[DFT (PBE)] RuNbO4 (P2_1/c): maximum atom-resolved spin moment = 0.249 Bohr magnetons
[DFT (PBE)] K4Ni8Ga (C2/m): maximum atom-resolved spin moment = 0.610 Bohr magnetons
[r2SCAN meta-GGA] LiBa2Fe3O6 (Fmmm): maximum atom-resolved spin moment = 3.550 Bohr magnetons
[r2SCAN meta-GGA] AgMnTaO4 (P4_322): maximum atom-resolved spin moment = 4.550 Bohr magnetons
[PBE+U] Mn4AuNi3O12 (Im-3): maximum atom-resolved spin moment = 3.390 Bohr magnetons
[DFT (PBEsol)] RbFeBr4 (P4/mmm) (remark: doubtful): maximum atom-resolved spin moment = 3.502 Bohr magnetons
[r2SCAN meta-GGA] RbFeAsO4 (Pna2_1): maximum atom-resolved spin moment = 3.590 Bohr magnetons
[DFT (PBE)] LuMo2Fe10 (Immm): maximum atom-resolved spin moment = 2.460 Bohr magnetons
[DFT (PBE)] Co2Si5P7 (P2_1): maximum atom-resolved spin moment = 0.000 Bohr magnetons
[PBE+D3(BJ)] CrI2 (P2_1): maximum atom-resolved spin moment = 3.611 Bohr magnetons [experimental value: CrI2 (Cmc21): ordered moment 2.95 μB (for Cr, 8 K, time-of-flight neutron powder diffraction)]
[DFT (PBEsol)] La2FeAlO6 (P4/mmm), under an applied pressure of 20 GPa (remark: doubtful): maximum atom-resolved spin moment = 2.245 Bohr magnetons
[PBEsol+U] rutile NiF2 (P42/mnm): maximum atom-resolved spin moment = 1.811 Bohr magnetons [experimental value: ordered moment 2 μB (rutile, for Ni)]
[DFT (PBE)] Cr2Zn9Si3 (P-3m1): maximum atom-resolved spin moment = 0.000 Bohr magnetons
[r2SCAN meta-GGA] Rb2CrW3O12 (C2/m): maximum atom-resolved spin moment = 1.990 Bohr magnetons
[revPBE+U] AgCrTe2 (R3m), +1% equibiaxial strain in (0001): maximum atom-resolved spin moment = 3.647 Bohr magnetons
[PBE+U] Suzuki phase Na6MnCl8: maximum atom-resolved spin moment = 4.653 Bohr magnetons
[DFT (PBEsol)] KCrAs2O7 (C2): maximum atom-resolved spin moment = 2.766 Bohr magnetons
[DFT (PBEsol)] MnHgSe2 (R3m) (remark: not the ground state): maximum atom-resolved spin moment = 4.306 Bohr magnetons
[PBE+U] Eu12Co6In (Im-3): maximum atom-resolved spin moment = 6.840 Bohr magnetons